Calculated properties

Crystal	Symmetry	System	observed	Functional	Result
Cs₄AgI₃	Cmmm	under 4 GPa	-	DFT-r2SCAN	volume 44 Å³ per atom
hcp Al	P63/mmc	-	Al (Fm-3m): volume 16.41 Å³/atom (diffraction)	DFT (LDA)	volume 16 Å³ per atom
Sr₄NiPtCu₂P₄	Imm2	-	-	DFT-r2SCAN	highest zone-centre vibration of the computed cell 320.2 cm⁻¹; energy of mixing from Sr2NiCuP2 and Sr2PtCuP2 in the P-6m2 structure -6.434 meV/atom
ZrMoCN	P31m	-	-	DFT-PBEsol	volume 12 Å³ per atom